According to r2SCAN+rVV10, C8H3NOS2 (P21/c) has a volume of 12.6 A^3/atom.
At the r2SCAN level, Au4 In1 Sb3 (Cmmm) shows a volume of 23.0 A^3/atom.
According to r2SCAN+U, AgMnF5 (C2/c) has a volume of 13.9 A^3/atom.
According to r2SCAN, KAsF6 (R-3m) has a volume of 14.0 A^3/atom. In experiments on it, the volume is 14.11 Å³/atom (diffraction).
According to r2SCAN+rVV10, C<sub>10</sub>H<sub>17</sub>Br<sub>2</sub>N<sub>3</sub> (P2<sub>1</sub>) has a volume of 9.9 A^3/atom.
According to r2SCAN, Mg1 P1 Pd5 (P4/mmm) has a volume of 15.1 A^3/atom.
According to r2SCAN, Ge4 Ta1 Zr5 (P4/m) has a volume of 18.9 A^3/atom.
According to r2SCAN, O6 Pt1 Ra1 Te1 (P312) has a volume of 16.1 A^3/atom.
At the r2SCAN+rVV10 level, Br12 Ge3 Pb1 Rb4 (Im-3m) shows a volume of 34.4 A^3/atom.
According to r2SCAN+rVV10, Al1 Cr2 Te4 (Fd-3m) has a volume of 26.9 A^3/atom.
According to r2SCAN, Ca1 Ge2 Mg2 (P4/nmm) has a volume of 22.3 A^3/atom.
At the r2SCAN level, Co3 La2 Ru1 (Cm) shows a volume of 17.6 A^3/atom.